1. In2AsSb in C222, under uniaxial strain of -1% in the [100] direction: PBEsol volume 24.4 Å³/atom
2. Al8C4S3O in R3m, (0001)-plane biaxial strain: +1.5%, cell clamped out of plane: PET-OMat-S (machine-learned potential) energy relative to the unstrained cell 6.284 meV/atom, mean in-plane stress, positive in tension 4.295 GPa
3. β-quartz SiO2, P = 4 GPa: rigid-ion Morse (force field) volume 13.5 Å³/atom [experiment: SiO2 (P6222) at ambient pressure: volume 13.23 Å³/atom (diffraction)]
4. CdZnO2 in Cm: WC volume 13.7 Å³/atom
5. SnZnCu2Se4 in I-42m, -3% strain along [001], no Poisson relaxation: PBEsol energy relative to the unstrained cell 6.014 meV/atom, uniaxial stress, positive in tension -2.718 GPa
6. Ti3VSi4 in Pmmm: PBE (remark: doubtful: it includes the strain energy of another functional's geometry) formation energy -0.47 eV/atom
7. MgZn5O6 in C222, +3% uniaxial strain along [001]: SevenNet-0 (machine-learned potential) volume 12.5 Å³/atom
8. RuWMo2 in Fm-3m: PBE elastic constant C44 102.5 GPa, Drude plasma energy (mean over directions) 7.101 eV, resistivity times mean free path, ρλ (mean over directions) 5.095 10⁻¹⁶ Ω m², Poisson's ratio (Hill average) 0.358, longitudinal speed of sound in a polycrystal 5.518 km/s, transverse speed of sound in a polycrystal 2.598 km/s